r2SCAN meta-GGA gives wurtzite GaP a ρ of 4.127 g/cm³, a mean NN distance of 2.358 Å, a unit-cell parameter a of 3.842 Å, a lattice parameter c of 6.339 Å and a mean Ga-site bond distance (CN = 4) of 2.361 Å. Measurements on GaP (P63mc) find a = 3.842, c = 6.335 Å (nanostructure, synchrotron X-ray diffraction). Measurements on GaP (cubic -43m, F-43m) find a density of 4130 kg/m³.